1. MgCoO2 in R-3m, Bi substituting for Co, 25% Bi: GGA-PBEsol lattice parameter a 3.011 Å, length of lattice vector c 15.59 Å, mean dopant–neighbour distance over the 6 closest atoms 2.315 Å, relative variation of the volume per atom 11.45 %
2. hcp Cs, substitutional rubidium dopant, 1 in 36: GGA-PBE lattice parameter a 5.567 Å, length of lattice vector c 8.746 Å, mean dopant–neighbour distance over the 12 closest atoms 5.447 Å, relative variation of the volume per atom -0.526 %
3. RbNaH2O2 in Pm: GGA-PBE lattice parameter a 4.297 Å, cell parameter along the b axis 4.130 Å, length of lattice vector c 6.149 Å
4. Ti3CN2 in Immm: GGA-PBEsol lattice parameter a 2.993 Å, cell parameter along the b axis 4.229 Å, length of lattice vector c 9.000 Å
5. RbBiF6 in R-3, under +2% of biaxial strain in the (0001) plane: GGA-PBE lattice parameter a 8.174 Å, length of lattice vector c 8.121 Å [measured: unstrained RbBiF6 (R-3): a = 7.71, c = 7.89 Å (powder)]
6. Ge4S2SeTe in Pm: rev-vdW-DF2 lattice parameter a 4.277 Å, cell parameter along the b axis 3.912 Å, length of lattice vector c 11.39 Å, calculated density 4.957 g/cc, average nearest-neighbor distance 2.533 Å, conventional-cell β 99.62 deg
7. Mg2TiGeO6 in R3: r2SCAN meta-GGA lattice parameter a 5.010 Å, length of lattice vector c 13.75 Å
8. Co2CuAl, slab model of the (001) surface, about 8 Å thick (on the ordered crystal's own axes): GGA-PBEsol lattice parameter a 5.003 Å, cell parameter along the b axis 5.003 Å, average nearest-neighbor distance 2.408 Å, separation of the outermost nuclei along the surface normal 6.726 Å